{"formula": "ZnRhRuZr", "sg": "Pmmm", "xc": "PBEsol", "polycrystalline Poisson's ratio ν (Hill average)": 0.328, "speed of sound (longitudinal, polycrystalline) [km/s]": 5.476, "shear sound speed (polycrystalline) [km/s]": 2.773, "Debye characteristic temperature from elastic data [K]": 376.0}
{"formula": "InY3O", "sg": "Pm-3m", "xc": "SG4", "polycrystalline Poisson's ratio ν (Hill average)": 0.249, "speed of sound (longitudinal, polycrystalline) [km/s]": 5.039, "shear sound speed (polycrystalline) [km/s]": 2.911, "Debye characteristic temperature from elastic data [K]": 348.2}
{"formula": "SnRuCoMn", "sg": "Pmmm", "xc": "r2SCAN", "polycrystalline Poisson's ratio ν (Hill average)": 0.272, "speed of sound (longitudinal, polycrystalline) [km/s]": 5.381, "shear sound speed (polycrystalline) [km/s]": 3.011, "Debye characteristic temperature from elastic data [K]": 409.9}
{"formula": "CuPt2Ni", "sg": "Pmmm", "xc": "PBEsol", "polycrystalline Poisson's ratio ν (Hill average)": 0.341, "speed of sound (longitudinal, polycrystalline) [km/s]": 4.659, "shear sound speed (polycrystalline) [km/s]": 2.288, "Debye characteristic temperature from elastic data [K]": 324.9}
{"formula": "InFeMn2", "sg": "P4/mmm", "xc": "HSE06", "remark": "doubtful", "polycrystalline Poisson's ratio ν (Hill average)": 0.247, "speed of sound (longitudinal, polycrystalline) [km/s]": 4.658, "shear sound speed (polycrystalline) [km/s]": 2.700, "Debye characteristic temperature from elastic data [K]": 347.0}
{"formula": "CuPd7", "sg": "Fm-3m", "xc": "PBEsol", "polycrystalline Poisson's ratio ν (Hill average)": 0.367, "speed of sound (longitudinal, polycrystalline) [km/s]": 4.854, "shear sound speed (polycrystalline) [km/s]": 2.225, "Debye characteristic temperature from elastic data [K]": 308.2}
{"formula": "rock-salt lead selenide", "sg": "Fm-3m", "xc": "PBEsol", "polycrystalline Poisson's ratio ν (Hill average)": 0.264, "speed of sound (longitudinal, polycrystalline) [km/s]": 3.352, "shear sound speed (polycrystalline) [km/s]": 1.899, "Debye characteristic temperature from elastic data [K]": 206.1, "experimental value": "Poisson's ratio 0.27 (polycrystal), longitudinal speed of sound 3200 m/s (300 K, ultrasonic pulse-echo), transverse speed of sound 1750 m/s (300 K, ultrasonic pulse-echo), Debye temperature 156 K (0 K)"}
{"formula": "NaLaAuSb", "sg": "F-43m", "xc": "PBEsol", "polycrystalline Poisson's ratio ν (Hill average)": 0.328, "speed of sound (longitudinal, polycrystalline) [km/s]": 3.240, "shear sound speed (polycrystalline) [km/s]": 1.638, "Debye characteristic temperature from elastic data [K]": 185.3}
{"formula": "HfAg3S4", "sg": "P-43m", "xc": "HISS", "polycrystalline Poisson's ratio ν (Hill average)": 0.311, "speed of sound (longitudinal, polycrystalline) [km/s]": 2.813, "shear sound speed (polycrystalline) [km/s]": 1.474, "Debye characteristic temperature from elastic data [K]": 159.1}
{"formula": "pyrite-type SiN2", "xc": "PBEsol", "polycrystalline Poisson's ratio ν (Hill average)": 0.116, "speed of sound (longitudinal, polycrystalline) [km/s]": 13.77, "shear sound speed (polycrystalline) [km/s]": 9.074, "Debye characteristic temperature from elastic data [K]": 1524}
{"formula": "TaIrZn", "sg": "Imm2", "xc": "PBEsol", "polycrystalline Poisson's ratio ν (Hill average)": 0.348, "speed of sound (longitudinal, polycrystalline) [km/s]": 4.601, "shear sound speed (polycrystalline) [km/s]": 2.221, "Debye characteristic temperature from elastic data [K]": 302.1}
{"formula": "Ga2YLa", "sg": "Amm2", "xc": "PBEsol", "polycrystalline Poisson's ratio ν (Hill average)": 0.281, "speed of sound (longitudinal, polycrystalline) [km/s]": 4.057, "shear sound speed (polycrystalline) [km/s]": 2.240, "Debye characteristic temperature from elastic data [K]": 253.9}
{"formula": "body-centered cubic molybdenum", "xc": "r2SCAN", "polycrystalline Poisson's ratio ν (Hill average)": 0.299, "speed of sound (longitudinal, polycrystalline) [km/s]": 6.600, "shear sound speed (polycrystalline) [km/s]": 3.533, "Debye characteristic temperature from elastic data [K]": 469.1, "experimental value": "Poisson's ratio 0.32 (bcc, 298 K), longitudinal speed of sound 6.25 km/s (polycrystal, 295 K), transverse speed of sound 3350 m/s, or 3.35 km/s (bcc), Debye temperature 380 K (bcc, 298 K)"}
{"formula": "CaSc3N", "sg": "Pm-3m", "xc": "PBEsol", "polycrystalline Poisson's ratio ν (Hill average)": 0.319, "speed of sound (longitudinal, polycrystalline) [km/s]": 5.987, "shear sound speed (polycrystalline) [km/s]": 3.090, "Debye characteristic temperature from elastic data [K]": 381.5}
{"formula": "Au4YMg", "sg": "F-43m", "xc": "PBEsol", "polycrystalline Poisson's ratio ν (Hill average)": 0.385, "speed of sound (longitudinal, polycrystalline) [km/s]": 3.570, "shear sound speed (polycrystalline) [km/s]": 1.543, "Debye characteristic temperature from elastic data [K]": 192.9}
{"formula": "K2HfWO6", "sg": "Fm-3m", "xc": "PBEsol", "polycrystalline Poisson's ratio ν (Hill average)": 0.242, "speed of sound (longitudinal, polycrystalline) [km/s]": 7.039, "shear sound speed (polycrystalline) [km/s]": 4.106, "Debye characteristic temperature from elastic data [K]": 578.8}